{"formula": "hexagonal SrPdO3", "sg": "P6_3mc", "xc": "r2SCAN", "frequency of the lowest Γ-point optical mode (negative values denote imaginary frequencies) [1/cm]": -113.3}
{"formula": "zinc-blende InP", "case": "biaxially strained by +2% in the (110) plane, cell otherwise fixed", "xc": "Vashishta (force field)", "remark": "without LO-TO splitting", "highest phonon wavenumber at q = 0 (without LO–TO splitting) [1/cm]": 293, "measured": "InP (F-43m): highest zone-centre phonon = 304 cm⁻¹ (at room temperature, by Raman scattering, on a single crystal)"}